* orthorhombic strontium zirconium trioxide (Pnma), spin polarization neglected: r2SCAN meta-GGA volume per atom 13.9 Å³/atom; vs experimental value: SrZrO3 (Pnma): volume = 13.79 Å³/atom (diffraction)
* tetragonal Ta₂Nb₅ (I4/mmm): r²SCAN+rVV10 volume per atom 17.9 Å³/atom
* tetragonal VAl₂ (I4₁/amd): r2SCAN meta-GGA volume per atom 14.4 Å³/atom
* monoclinic tricobalt tetraselenide (C2/m): r2SCAN meta-GGA volume per atom 16.9 Å³/atom; vs experimental value: volume = 16.29 Å³/atom (diffraction)
* orthorhombic Ca₄Zn₃Al (Pmm2): r2SCAN meta-GGA volume per atom 26.4 Å³/atom
* monoclinic ordered Ba₁.₈₇₅Ca₀.₁₂₅Ti₃O₈ (Cm): r2SCAN meta-GGA volume per atom 14.3 Å³/atom
* CeCu6Si2 (P4/mmm): r2SCAN meta-GGA volume per atom 14.2 Å³/atom
* orthorhombic K₂Hg₃Ge₂Se₈ (Aea2): r²SCAN+rVV10 volume per atom 28.7 Å³/atom; vs experimental value: volume = 28.50 Å³/atom (diffraction)
* monoclinic ZrVO₄ (P2/c): r²SCAN+U+rVV10 volume per atom 10.3 Å³/atom
* orthorhombic Sc₃SbS (Pnma): r²SCAN+rVV10 volume per atom 20.6 Å³/atom
* NbSeOF7 (Pnma): r²SCAN+rVV10 volume per atom 14.7 Å³/atom
* Ag2HgSiTe4 (I-42m): HSE06+D3 volume per atom 29.9 Å³/atom
* monoclinic strontium dioxide (C2/c): r²SCAN+rVV10 volume per atom 14.6 Å³/atom; vs experimental value: SrO2 (I4/mmm): volume = 13.76 Å³/atom (diffraction)
* hexagonal Gd₂PdAl₃ (P6₃/mmc): r2SCAN meta-GGA volume per atom 19.8 Å³/atom
* hexagonal TlSc₄Se₃ (P6₃/mmc): r2SCAN meta-GGA volume per atom 21.6 Å³/atom
* TaNb2AlB8 (P6/mmm): r2SCAN meta-GGA volume per atom 9.1 Å³/atom
* Na4WO5 (P-1): r2SCAN meta-GGA volume per atom 11.8 Å³/atom
* spinel cadmium thioindate: r²SCAN+rVV10 volume per atom 22.9 Å³/atom; vs experimental value: volume = 22.48 Å³/atom (diffraction)
* hexagonal La₃AgSiS₇ (P6₃): r2SCAN meta-GGA volume per atom 23.1 Å³/atom; vs experimental value: volume = 22.67 Å³/atom (293 K, diffraction)
* petzite Ag₃AuTe₂: r²SCAN+rVV10 volume per atom 23.2 Å³/atom; vs experimental value: volume = 23.37 Å³/atom (diffraction)
* Cu16Zn7CrSn8Se24S8 (P1): r2SCAN meta-GGA volume per atom 22.3 Å³/atom
* cubic CuPt₅S₈ (F-43m): DFT (PBEsol) volume per atom 17.4 Å³/atom
* hexagonal ordered Mg₁.₅Cd₁.₅Ag (P-62m): r2SCAN meta-GGA volume per atom 20.0 Å³/atom
* hexagonal YNiAl (P-62m): r2SCAN meta-GGA volume per atom 18.1 Å³/atom